First-principles data

cubic Bi4 La3 Pt3 (I4̄3d)
functional: PET-MAD-S 1.6 (machine-learned potential)
heat of formation: -1.04 eV atom⁻¹

monoclinic Al1 Na2 O4 V1 (C2/m), no spin
functional: r²SCAN
density of states N(E) averaged over approximately E_F ± 0.4 eV: 0.569 states/eV per atom

triclinic Cr1 Mo2 O12 Sr4 (P1)
functional: PBE+U
mean atomic volume: 13.7 Å3/atom

tetragonal La2 Nb1 O6 Zn1 (P4/mmm)
functional: PET-OMat-S (machine-learned potential)
lowest zone-centre optic mode frequency (negative when imaginary): -106.7 cm-1

WAl3 (I4/mmm)
functional: EAM (force field)
mean atomic volume: 16.8 Å3/atom

trigonal Al1 Ga1 N2 (P3m1), -2.4% biaxial strain in the (0001) plane
functional: PET-OMat-S (machine-learned potential)
strain energy per atom: 18.32 meV atom⁻¹
mean in-plane normal stress in the tension-positive convention: -11.34 GPa

trigonal Au2 In6 Sn1 (P3̄m1), -2.4% biaxial strain in the (0001) plane
functional: PBEsol
theoretical E_gap: 0.00 eV

Ba2SrTi3O9 (P4mm), +3% biaxial strain in the (100) plane
functional: optB88-vdW
theoretical minimum direct band gap: 2.395 eV

cubic Ge2 In2 O7 (Fd3̄m), at 4 GPa
functional: PBEsol
effective mass of electrons: 0.20 m_e

Pb2HfTiO6 (P4mm), +1.5% biaxial strain in the (100) plane
functional: PBE
lowest zone-centre optic mode frequency (negative when imaginary): 39.32 cm-1
one-third of the trace of the high-frequency dielectric tensor: 6.148
n_∞ (orientational average): 2.479

trigonal Ga4 S1 Se3 (P3m1), -2% biaxial strain in the (0001) plane
functional: optB86b-vdW
theoretical minimum direct band gap: 1.298 eV

hexagonal Al3 C3 Sc1 (P6₃/mmc)
functional: PBE
unit cell dimension a: 3.361 angstrom
length of lattice vector c: 16.78 angstrom
mass density: 3.275 g/cc
mean NN distance: 2.072 angstrom
experiment: a = 3.355, c = 16.776 Å

monoclinic N3 Nb1 Ta1 Zr1 (C2/m)
functional: PET-MAD-S 1.6 (machine-learned potential)
heat of formation: -1.37 eV atom⁻¹

Cu5AuSn2 (Amm2)
functional: PBE
mean atomic volume: 15.5 Å3/atom

tetragonal Mg1 S2 Sn1 (P4/nmm)
functional: r2SCAN+rVV10
mean atomic volume: 26.0 Å3/atom

B6N5Sb (Cm)
functional: rev-vdW-DF2
mass density: 2.867 g/cc
mean NN distance: 1.521 angstrom
unit cell dimension a: 13.14 angstrom
unit-cell edge length b: 2.551 angstrom
length of lattice vector c: 9.955 angstrom
∠(a, c) of the conventional cell: 117.0 deg

hexagonal Se1 Ti1 (P6₃/mmc)
functional: PBEsol
density of states N(E) averaged over approximately E_F ± 0.2 eV: 0.557 states/eV per atom

rhombohedral Ca1 Sb2 Zr1 (R3̄m)
functional: BLYP
density of states N(E) averaged over approximately E_F ± 0.2 eV: 0.235 states/eV per atom
average band velocity magnitude at E_F: 5.037 10⁵ m/s
arithmetic mean of the Voigt and Reuss shear moduli: 28.56 GPa
Young's modulus (Voigt–Reuss–Hill average): 72.03 GPa
elastic modulus C11: 87.64 GPa
elastic modulus C12: 27.47 GPa

tetragonal La1 Re1 Zn2 (P4/mmm)
functional: PET-OMat-S (machine-learned potential)
heat of formation: 0.21 eV atom⁻¹

AlB3N4 (Pmm2)
functional: PET-MAD-S 1.6 (machine-learned potential)
remark: doubtful: it includes the strain energy of another functional's geometry
heat of formation: -0.98 eV atom⁻¹

orthorhombic MgSiN₂
functional: SevenNet-l3i5 (machine-learned potential)
heat of formation: -1.21 eV atom⁻¹

tetragonal O2 Sn1 Zn1 (P4mm), at 1.5 GPa
functional: rVV10
mean atomic volume: 16.4 Å3/atom

orthorhombic Co3 Pd1 (Imm2), -2.4% biaxial strain in the (010) plane
functional: MEAM (force field)
mean atomic volume: 12.0 Å3/atom

Co2FeAl (P4/mmm)
functional: MACE-MPA-0 (machine-learned potential)
heat of formation: -0.31 eV atom⁻¹
experiment: Co2FeAl (alloy, Pm-3m): formation enthalpy = -90 kJ/mol, or -0.2332 eV/atom (298 K, high-temperature direct synthesis calorimetry)

rock salt InAs (Fm3̄m)
functional: PW91
mean atomic volume: 24.0 Å3/atom
experiment: InAs (F-43m): volume = 27.79 Å³/atom (diffraction)

tetragonal Al2 As1 P1 (P4̄m2)
functional: PBE
mass density: 2.996 g/cc
mean NN distance: 2.418 angstrom
unit cell dimension a: 3.972 angstrom
length of lattice vector c: 5.616 angstrom
average of the 4 shortest interatomic distances from the Al site: 2.433 angstrom

hexagonal C2 Si1 Zr1 (P6₃mc), -3% biaxial strain in the (0001) plane, other dimensions held
functional: PBEsol
theoretical E_gap: 0.67 eV

Ba3Ti2PbO9 (Cmmm)
functional: PBE
remark: doubtful
hole conductivity effective mass (directional harmonic mean): 1.432 m_e

trigonal C2 Ge1 Si3 (P3m1), at 10 GPa
functional: GFN1-xTB (tight binding)
density of states N(E) averaged over approximately E_F ± 0.4 eV: 0.136 states/eV per atom

tetragonal Ca2 Fe1 O6 Ta1 (P4/mmm)
functional: PBEsol
density of states N(E) averaged over approximately E_F ± 0.2 eV: 0.274 states/eV per atom
spin polarisation of the electronic states near the Fermi level: -44.10 %
largest on-site spin moment: 3.039 μB

Zn3SSeTe (P3m1)
functional: PBE
compression modulus: 54 GPa

half-Heusler TiCoSb, -2% biaxial strain in the (111) plane
functional: LAK
strain energy per atom: 12.20 meV atom⁻¹
mean in-plane normal stress in the tension-positive convention: -5.705 GPa